compound, space group, case, functional, remark, calculated smallest direct gap [eV], expt.
PtSSe, No. 8, "ultrathin sheet, 1 monolayer", HSE06+D3, -, 2.203, -
LaCoC, P21/c, "(001) surface, 11.1 Å film", HSE12s+SOC, doubtful, 0.361, -
Ba2CaB2S6, No. 12, "(100) surface plane, d_slab = 5.0 Å", MS-PBEl, -, 2.993, -
ZnHfN2, R-3m, "(11-20) surface, 9.9 Å film", DFT-PBEsol, -, 1.431, -
Pt4S5Te3, Pm, "sheet, 1 layer", rVV10, -, 0.817, -
scandium oxychloride, No. 59, "ultrathin sheet, 3-layer slab", r²SCAN+rVV10, -, 4.799, -
MgHg2Te3, No. 44, "(100) surface plane, d_slab = 9.2 Å", DFT-r2SCAN, -, 1.473, -
BeCdSSe, No. 156, "(11-20) surface plane, d_slab = 17.1 Å", HISS, -, 2.724, -
silver thioarsenate, No. 31, "(100) surface plane, d_slab = 11.6 Å", DFT-PBEsol, -, 0.895, -
rubidium ozonide, No. 14, "(001) surface plane, d_slab = 3.7 Å", DFT-HSE06, -, 0.518, -
ZrSn3S7Se, No. 6, -, r²SCAN+D3(BJ), -, 1.104, -
Ag2GeS2Te, No. 44, "(010) surface plane, d_slab = 17.8 Å", DFT-HSE06, -, 1.077, -
SrB2C2, I4/mcm, "(100) surface, 10.8 Å film", DFT-PBEsol, -, 1.497, -
Cd2Zn3S4Se, No. 44, "(010) surface plane, d_slab = 7.9 Å", HISS, -, 2.902, -
M-YTaO4, C2/c, -, DFT-HSE06, -, 5.912, band gap = 5.0 eV (transmittance)
rubidium hexafluorobromate, No. 166, "(11-20) surface plane, d_slab = 11.7 Å", DFT-PBEsol, -, 3.774, -
KPbBi, P63mc, -, BEEF-vdW, -, 0.429, -
TiSe2, -, "(001) film, about 8 Å thick", sX-LDA, -, 0.210, -
ordered CdS0.2Se0.8, No. 82, -, DFT-HSE06, -, 1.577, -
sodium peroxide, No. 71, "(010) surface plane, d_slab = 19.4 Å", DFT-HSE06, -, 3.003, -
Ba2SrS3, No. 71, "(100) surface plane, d_slab = 11.0 Å", HSEsol+SOC, -, 2.611, -
Pb3CdSnTe5, No. 8, "(010) surface plane, d_slab = 4.5 Å", DFT-HSE06, -, 1.776, -
HfZrO4, I41/amd, "(110) surface, 7.1 Å film", DFT-HSE06, -, 4.868, -
Pb4CdSTe4, No. 166, "(11-20) surface plane, d_slab = 6.6 Å", DFT-HSE06, -, 0.816, -